{"compound": "orthorhombic chromium monoboride", "method": "MS-PBEl", "near-Fermi-level density of states (DOS, window half-width ≈ 0.2 eV) [states/eV per atom]": 0.596, "average Fermi velocity [10⁵ m/s]": 3.614}
{"compound": "Fe4RhPd2Ni", "space_group": "P4/mmm", "method": "PBEsol", "volume [Å^3/atom]": 12.5}
{"compound": "iron germanium telluride", "space_group": "P6_3/mmc", "method": "optB88-vdW", "net spin moment [μ_B/atom]": 1.05, "measured": "saturation moment per atom = 0.7391 μB (2 K, vibrating-sample magnetometry)"}
{"compound": "FeCoPd6", "space_group": "P4/mmm", "system": "at 7.5 GPa", "method": "PBEsol+DMFT", "maximum PM-phase persistent d-shell moment [μB]": 2.970, "maximum equal-time d-shell moment [μB]": 3.089}
{"compound": "NaTiSe4", "space_group": "P2_1/c", "system": "+2% biaxial strain in the (010) plane", "method": "TASK", "computed band gap [eV]": 1.49}
{"compound": "CoCu3Al6", "space_group": "P3m1", "system": "-1% uniaxial strain along [1-100]", "method": "EAM (force field)", "energy relative to the unstrained structure [meV atom⁻¹]": 0.131, "stress along the uniaxial loading direction (positive for tension) [GPa]": -0.311}
{"compound": "Mg2GaN", "space_group": "R-3m", "method": "PET-OMat-S (machine-learned potential)", "formation energy [eV/atom]": -0.47}
{"compound": "SrCaP4", "space_group": "C2", "method": "LDA", "remark": "doubtful: the k-mesh, or the interpolation on it, may be too coarse", "near-Fermi-level density of states (DOS, window half-width ≈ 0.2 eV) [states/eV per atom]": 0.290}
{"compound": "TaZn7", "space_group": "Fm-3m", "system": "+3% uniaxial strain along [111], other dimensions held", "method": "SCAN", "near-Fermi-level density of states (DOS, window half-width ≈ 0.2 eV) [states/eV per atom]": 0.255}
{"compound": "Mn3Ni2IrSi6", "space_group": "C2/m", "method": "HSE12s", "computed band gap [eV]": 0.00}
{"compound": "Mg2GeS4", "space_group": "Fd-3m", "method": "PBEsol", "lowest ω_opt(Γ) (< 0 if imaginary) [cm-1]": 98.68}
{"compound": "Nb6V5Ni", "space_group": "Immm", "method": "PBEsol", "volume [Å^3/atom]": 15.1}
{"compound": "LiClF6", "space_group": "R-3", "method": "r2SCAN+D3(BJ)", "remark": "doubtful: it includes the strain energy of another functional's geometry", "formation energy [eV/atom]": -1.12}
{"compound": "W2FeB2", "space_group": "P4/mbm", "method": "SevenNet-0 (machine-learned potential)", "volume [Å^3/atom]": 10.6}
{"compound": "FeCoPt5", "space_group": "R3m", "method": "EAM (force field)", "arithmetic mean of the Voigt and Reuss shear moduli [GPa]": 69.24, "E_Hill [GPa]": 190.1, "C11 [GPa]": 373.8, "C12 [GPa]": 213.9, "C13 [GPa]": 183.6, "C33 [GPa]": 341.3}
{"compound": "Zn3TlFeO6", "space_group": "R3m", "method": "r2SCAN", "remark": "doubtful", "formation energy [eV/atom]": -1.43}
{"compound": "Cr6FePt5", "space_group": "Immm", "method": "PET-OMat-S (machine-learned potential)", "volume [Å^3/atom]": 13.1}
{"compound": "In3GaTa4O16", "space_group": "C2", "system": "on the lattice of In3GaV4O16", "method": "PBEsol", "computed min. direct gap [eV]": 4.093}
{"compound": "MnCuSn", "space_group": "I4mm", "system": "at 8 GPa", "method": "PBEsol+DMFT", "maximum PM-phase persistent d-shell moment [μB]": 2.997, "maximum equal-time d-shell moment [μB]": 3.240}
{"compound": "NiCu6", "space_group": "R-3", "method": "r2SCAN", "formation energy [eV/atom]": 0.01}
{"compound": "CrIr7", "space_group": "Fm-3m", "system": "+1.5% biaxial strain in the (111) plane", "method": "LDA", "remark": "doubtful", "magnetocrystalline anisotropy energy (positive for an easy axis) [meV atom⁻¹]": -0.011, "magneto-crystalline anisotropy energy (MAE) per volume (positive values favour an easy axis) [MJ/m³]": -0.128, "local orbital moment on the most magnetic species [μB]": 0.053, "energy relative to the unstrained structure [meV atom⁻¹]": 15.90, "⟨σ∥⟩ (tension positive) [GPa]": 11.83}
{"compound": "MgZrCoIn", "space_group": "P42/mmc", "method": "HLE17", "highest spin moment of any atom [μB]": 1.602}
{"compound": "GaSeBr7", "space_group": "Pc", "system": "+2% uniaxial strain along [100], other dimensions held", "method": "rev-vdW-DF2", "computed band gap [eV]": 2.02}
{"compound": "Ba3Au2Hg2Sb4", "space_group": "P-3m1", "method": "CAM-B3LYP", "remark": "doubtful", "computed band gap [eV]": 1.21}
{"compound": "Nb4Mn4Ni4GaSi3", "space_group": "P-43m", "method": "HSE06", "remark": "doubtful", "formation energy [eV/atom]": -0.02}
{"compound": "UAu2", "space_group": "Cmmm", "system": "+3% biaxial strain in the (001) plane", "method": "PBEsol", "near-Fermi-level density of states (DOS, window half-width ≈ 0.4 eV) [states/eV per atom]": 1.555, "⟨σ∥⟩ (tension positive) [GPa]": 7.984}
{"compound": "YNiS3", "space_group": "Pnma", "system": "-1% biaxial strain in the (001) plane", "method": "SOGGA", "near-Fermi-level density of states (DOS, window half-width ≈ 0.4 eV) [states/eV per atom]": 0.483}
{"compound": "Mo3VSe4Te4", "space_group": "Pm", "system": "-3% uniaxial strain along [010]", "method": "PBEsol", "near-Fermi-level density of states (DOS, window half-width ≈ 0.4 eV) [states/eV per atom]": 0.396}
{"compound": "HfAu2", "space_group": "I4/mmm", "system": "at 3 GPa", "method": "r2SCAN", "remark": "without LO-TO splitting", "highest optical phonon frequency at Γ [cm-1]": 150}
{"compound": "W2TiS6", "space_group": "P-6m2", "method": "HSE06", "computed band gap [eV]": 0.00}
{"compound": "Al5GaP5As", "space_group": "Pmm2", "method": "r2SCAN", "density ρ [g/cm3]": 2.879, "average nearest-neighbor distance [Å]": 2.380, "unit-cell parameter a [Å]": 3.895, "b lattice parameter [Å]": 3.895, "c lattice constant [Å]": 16.52, "average Al-site bond length (4 nearest neighbors) [Å]": 2.387}
{"compound": "V2PdSi2", "space_group": "P4/mbm", "system": "-2.25% biaxial strain in the (001) plane", "method": "r2SCAN", "strain along the (001) plane normal [%]": 2.931}